When MgO (Fm-3m) is measured, the volume is 9.31 Å³/atom (296 K, diffraction). At the DFT-PBEsol level, rhombohedral MgO (magnesium monoxide) in R3m, #160 shows an average volume per atom of 12 Å^3/atom.
At the hybrid DFT (HSE06) level, HfMn3P2 in I4mm (on the lattice of HfTi3P2) shows a density of states N(E) averaged over approximately EF ± 0.2 eV of 0.260 states/eV per atom, a spin polarization P close to the Fermi level of 0.40 % and a maximum atom-resolved spin moment of 4.137 μB.
According to vdW-DF-cx, Cd2N2Se3S3 in P1 (remark: doubtful: it includes the strain energy of another functional's geometry) has an E_form of 0.1 eV atom⁻¹.
At the r2SCAN+D3(BJ) level, trigonal HfZr3Se6Te2 in P3m1, #156 (biaxial ε∥ = -1.5%, (0001) plane) shows a density of states N(E) averaged over approximately EF ± 0.4 eV of 0.195 states/eV per atom, an energy difference ΔE with respect to the unstrained lattice of 4.710 meV atom⁻¹ and a mean in-plane normal stress in the tension-positive convention of -1.968 GPa.
At the HSE06+D3(BJ) level, InGa3Sb4Se4 in Cm shows a hole eff. mass (directional harmonic avg.) of 0.555 m_e, a VRH shear modulus G of 15.66 GPa, a Hill-averaged Young's modulus of 39.57 GPa, a highest Γ-point phonon frequency of the simulation cell of 268.1 1/cm, an E_mix (ref. InSbSe and GaSbSe, both Pm) of 6.476 meV atom⁻¹ and a Poisson's ratio from the Hill-averaged bulk and shear moduli of 0.263.
According to hybrid DFT (HSE06), orthorhombic Sc2TiS4 in Cmmm, #65 (using the Sc2HfS4 cell parameters) has a density of states N(E) averaged over approximately EF ± 0.2 eV of 0.230 states/eV per atom, a spin polarization P close to the Fermi level of 17.12 % and a maximum atom-resolved spin moment of 0.937 μB.
At the PET-MAD-S 1.6 (machine-learned potential) level, anti-B-sesquioxide-type trimagnesium dinitride shows a lowest q = 0 optical phonon frequency ν_opt (minus sign if imaginary) of 123.4 1/cm.
At the OFR2 level, tetragonal TaNi2Cu in P4/mmm, #123 shows a theoretical energy band gap of 0.0 eV.
According to PET-OMat-S (machine-learned potential), trigonal Ba3FeBi2O9 in P-3m1, #164 (under 1.5 GPa pressure) has a lowest q = 0 optical phonon frequency ν_opt (minus sign if imaginary) of 56.17 1/cm.
At the AM05 level, tetragonal Ti4As5 in I4/m, #87 (remark: doubtful: it includes the strain energy of another functional's geometry) shows an E_form of -0.7 eV atom⁻¹.
At the HSEsol level, tetragonal Ti2ZnPb in P4/mmm, #123 shows an incompressibility of 119 GPa.
At the hybrid DFT (HSE06) level, SbRh3 in Pm-3m shows a lowest q = 0 optical phonon frequency ν_opt (minus sign if imaginary) of 124.3 1/cm.
At the hybrid DFT (HSE06) level, YNi2GeAs in I4mm shows an average volume per atom of 16 Å^3/atom.
According to PET-OMat-S (machine-learned potential), orthorhombic Ge2Sn5C in Pmm2, #25 has an E_form of 0.4 eV atom⁻¹.
Experiment gives unstrained AlSb (F-43m) a volume of 28.86 Å³/atom (diffraction). According to rSCAN, wurtzite aluminium antimonide in P6_3mc, #186 (biaxial ε∥ = +0.75%, (0001) plane) has an average volume per atom of 30 Å^3/atom.
At the DFT-PBEsol level, CaAl2La in Fm-3m shows a second-order elastic constant C44 of 54.22 GPa, a direction-averaged Drude plasma frequency of 4.278 eV, a direction-averaged resistivity scaling figure of merit (ρ0λ) of 13.58 10⁻¹⁶ Ω m², a Poisson's ratio from the Hill-averaged bulk and shear moduli of 0.225, a longitudinal acoustic velocity (polycrystalline average) of 4.888 km/s and a transverse elastic wave velocity in the polycrystal of 2.913 km/s.
According to hybrid DFT (HSE06), YZn2Ge in P4/mmm has a density of states N(E) averaged over approximately EF ± 0.2 eV of 0.235 states/eV per atom, an average vF of 10.70 10⁵ m/s, a VRH shear modulus G of 52.26 GPa, a Hill-averaged Young's modulus of 126.4 GPa, a second-order elastic constant C11 of 145.6 GPa and a second-order elastic constant C12 of 60.94 GPa.
According to MACE-MPA-0 (machine-learned potential), hexagonal TiNbAl in P6_3/mmc, #194 (shear strain of +3.6% between the [11-20] and [1-100] directions) has an energy difference ΔE with respect to the unstrained lattice of 4.947 meV atom⁻¹ and a shear stress of 2.617 GPa.
According to DFT (r2SCAN), trigonal MgBe2F6 in P-31m, #162 has a theoretical density of 3.409 g cm⁻³, an average nearest-neighbor distance of 1.769 angstrom, a lattice parameter a of 4.499 angstrom, a unit-cell parameter c of 4.343 angstrom and a ⟨d⟩ from the Be site to its 6 NNs of 1.739 angstrom.
According to PET-OMat-S (machine-learned potential), tetragonal ErNbSi in P4/nmm, #129 has a lowest q = 0 optical phonon frequency ν_opt (minus sign if imaginary) of 91.13 1/cm.
According to DFT-PBEsol, In4GaAs4Sb in R3m has an E_form of -0.2 eV atom⁻¹.
At the r2SCAN+D3(BJ) level, TiSn2S3Se3 in R3 (remark: without LO-TO splitting) shows an ω_max(Γ) of 338 1/cm.
At the DFT (r2SCAN) level, orthorhombic Ca2BiSb2 in Immm, #71 (biaxial ε∥ = +1.2%, (100) plane) (remark: without LO-TO splitting) shows an ω_max(Γ) of 176 1/cm.
According to DD-r2SCANH, trigonal LiIrS2 in P-3m1, #164 has a theoretical lowest direct band-gap energy E_dir of 2.097 eV.
According to LDA (VWN), monoclinic AgCuAl in Cc, #9 has a density of states N(E) averaged over approximately EF ± 0.2 eV of 0.288 states/eV per atom.
At the DFT-PBEsol level, Ti3NbNi2 in P4/mmm shows a lowest q = 0 optical phonon frequency ν_opt (minus sign if imaginary) of 96.27 1/cm.
According to WC, trigonal CsKNa2Te2 in P-3m1, #164 has a theoretical lowest direct band-gap energy E_dir of 1.938 eV.
According to Stillinger-Weber (force field), HgZnSSe in R3m (-1% biaxial strain in the (0001) plane) (remark: without LO-TO splitting) has an ω_max(Γ) of 429 1/cm.
At the r2SCANh level, tetragonal Al2BP3 in I-4m2, #119 (shear strain of +4.5% between the [001] and [110] directions) shows a theoretical energy band gap of 1.6 eV.
According to PET-OMat-S+D3(BJ) (machine-learned potential), rhombohedral SrIn2P2 in R-3m, #166 (remark: without LO-TO splitting) has an ω_max(Γ) of 277 1/cm.
According to DFT-PBEsol, Cu2B2S3Se in C2 (-2% biaxial strain in the (001) plane) has an average volume per atom of 14 Å^3/atom.
According to DFT (r2SCAN), rhombohedral PbSc2RuO6 in R3, #146 (biaxial ε∥ = -1%, (0001) plane) has a theoretical energy band gap of 0.0 eV.